Computed values

L12 MgAg3 (#221), (111) facet, 7.2 Å slab | CHGNet 0.3.0 (machine-learned potential) | E_surf: 0.37 J/m²
GaInSe2, freestanding sheet | PBEsol+D3 (remark: doubtful) | E_vac − E_CBM: 4.29 eV
BiTlTe2, thin film exposing the (11-20) face, approx. thickness 11 Å, Lu instead of the outermost Bi | PW91 | theoretical minimum direct band gap: 0.772 eV
Ag2Na (#227), neutral silver monovacancy, supercell size: 24 atoms, chemical potential limit: Ag-rich | PBE+D3(BJ) (remark: doubtful: it includes the strain energy of another functional's geometry) | formation enthalpy: 0.96 eV
Al8Te4SeS3, neutral aluminum monovacancy (site 3 of 4) in a sheet, 32-site supercell, all Δμ = 0 relative to the elemental phases | MS2 (remark: doubtful: it includes the strain energy of another functional's geometry) | formation enthalpy: 1.60 eV
tetragonal MoO2, (100) facet, 4.7 Å slab | GGA-PBE | E_surf: 1.16 J/m²
MnP-type NiSi (Pnma) | r²SCAN | DOS near EF (about ±0.2 eV): 0.238 states/eV per atom
GaAl5N6 (#157), (10-10) facet, 4.7 Å slab | GGA-PBEsol | theoretical minimum direct band gap: 1.952 eV
Zr3Si3N8 (Pm) | HSE06@PBE | theoretical band gap Eg: 3.30 eV
fcc Pd | GGA-PBEsol | Fermi-surface average of vF: 2.955 10⁵ m/s
wurtzite BN, (11-20) facet, 11.5 Å slab | HSE06@PBE | theoretical minimum direct band gap: 5.779 eV; vs observed: BN (hexagonal (layered), P63/mmc): smallest direct gap 6.42 eV (film, 300 K, photocurrent excitation spectroscopy)
ZnPd (#166) | PW91 | DOS near EF (about ±0.4 eV): 0.384 states/eV per atom
ZnMgO2 (#166), (11-20) facet, 7.5 Å slab | GGA-PBEsol | theoretical band gap Eg: 0.73 eV; vs observed: Mg0.5Zn0.5O (alloy): band gap 4.5 eV (film)
Cd3Se2Te (#156), (11-20) facet, 6.6 Å slab | HSEsol | ionisation energy: 6.07 eV
rock-salt ZnO (#225) | PET-OMAD-S (machine-learned potential) | volume per atom: 9.7 Å³ per atom; vs observed: ZnO (P63mc): volume 11.90 Å³/atom (293 K, diffraction)
ε-TiH2, (101) facet, 10.2 Å slab | GGA-PBE | DOS near EF (about ±0.2 eV): 0.567 states/eV per atom
Ga3InS4 (#156), neutral gallium monovacancy (site 1 of 3), 32-atom simulation cell | PBE+D3(BJ) (remark: doubtful: the moment doesn't fit the electron count, so bands are partly filled on this k-mesh) | total magnetic moment per cell: 0.522 μ_B | highest spin magnetic moment among all atomic sites: 0.047 μ_B
Pt4Sn4S4SbSe11 (#156) | PBE+D3(BJ) | DOS near EF (about ±0.4 eV): 0.290 states/eV per atom
10H-PbI2 (#156), freestanding sheet, 3L | r2SCAN+D3(BJ) | ionisation energy: 6.54 eV
MoWSi4 (#12), (100) facet, 11.7 Å slab | SevenNet-0 (machine-learned potential) | E_surf: 1.18 J/m²
β-GaS (P63/mmc), sheet, 2 layers | PBE0@PBE | ionisation energy: 6.78 eV; vs observed: GaS (P63/mmc): ionisation energy 6.5 eV
Al4Ga, thin film exposing the (001) face, around 12 Å thick, {311} surface in the parent cubic setting, substitutional Zn on the outermost Al sites | GGA-PBEsol | vacuum work function: 4.37 eV
TiMoN (I41md), (110) surface, 4.4 Å film | GGA-PBE | vacuum work function: 3.63 eV
SnGe2S3 (#156) | LAK | theoretical minimum direct band gap: 0.272 eV
Fe2BiLaO6 (#146) | HSE | theoretical maximum gap around the Fermi energy: 3.281 eV | theoretical E_LUMO − E_HOMO: 3.281 eV | highest spin magnetic moment among all atomic sites: 4.128 μ_B; vs observed: Fe2BiLaO6 (orthorhombic perovskite, Pnma): band gap 2.17 eV (ceramic, UV-Vis-NIR diffuse reflectance)
rock-salt TiN, (001) facet, 4.2 Å slab | RPBE | DOS near EF (about ±0.2 eV): 0.561 states/eV per atom
Sn4S7Se (#6) | PBE+D3(BJ) (remark: doubtful) | orientationally averaged effective hole mass (harmonic average): 1.047 m0
KNaGe7 (P3m1), (11-20) surface, 12.6 Å film | DFT-LDA | DOS near EF (about ±0.2 eV): 0.265 states/eV per atom
CdZn5S3O3 (P3m1) | r²SCAN | me*: 0.15 m0
Al8As7Bi (Pmm2), neutral Al vacancy (site 3 of 6), 32-atom cell | GGA-PBE | theoretical maximum gap around the Fermi energy: 0.526 eV | theoretical E_LUMO − E_HOMO: 0.000 eV
InScY2N4 (#8) | PET-MAD-S 1.6 (machine-learned potential) | min. optical phonon freq. at Γ (imag. as negative): 113.2 1/cm
Heusler FeCo2Ge (Fm-3m), (110) surface, 8.0 Å film | GGA-PBEsol | mean nearest-neighbour distance: 2.389 Å | vertical distance between the film's topmost and bottommost nuclei: 6.290 Å | shortest nearest-neighbor distance: 2.337 Å